Formula, Space group, Case, experiment, Method, Remark, Magnetic moment [μ_B/atom]
CsCl-type CoTi, -, -, -, r²SCAN, -, 0.4
h-YMnO3, P63cm, -, "YMnO3 (hexagonal, P63cm): saturation moment per atom = 0.04 μB (in a saturating field, average per Mn over oxygen-deficient strained film on Al2O3 with coexisting ferromagnetic and antiferromagnetic regions, SQUID magnetometry)", PBE+U, -, 0.8
TiRuO4, P21/c, at 10 GPa, -, GGA-PBEsol, -, 0.1
CoNiB, Fmmm, -3.6% biaxial strain in the (100) plane, -, LDA, -, 0.1
Zr2Ni3O8, C2/c, -, -, r²SCAN, -, 0.3
TiMoN2, P3m1, -, -, r²SCAN, -, 0.1
Fe3RhN, Pm-3m, "+1.6% biaxial strain in the (111) plane, other dimensions held", unstrained Fe3RhN (Pm-3m): net moment = 1.66 μB/atom (from the saturation magnetisation), LDA, doubtful, 1.5
CuAl2-type CrSb2, I4/mcm, spins alternating (001) planes, CrSb2 (I4/mcm): saturation moment per atom = 0.4 μB (saturation moment), revTPSS, -, 0.0
V4MnO10, C2/m, -, -, PBE+U, -, 0.5
Y3Cr5GeO14, P3, -, -, PBE+U, -, 0.7
CsMnI3, P63/mmc, +2.4% shear strain between [1-100] and [0001], -, LDA, -, 0.0
NiFe, C2/m, +0.75% biaxial strain in the (100) plane, "unstrained Fe0.5Ni0.5 (alloy, Fm-3m): saturation moment per atom = 1.69 μB (experimental value quoted from Swartzendruber et al.)", LDA, -, 1.6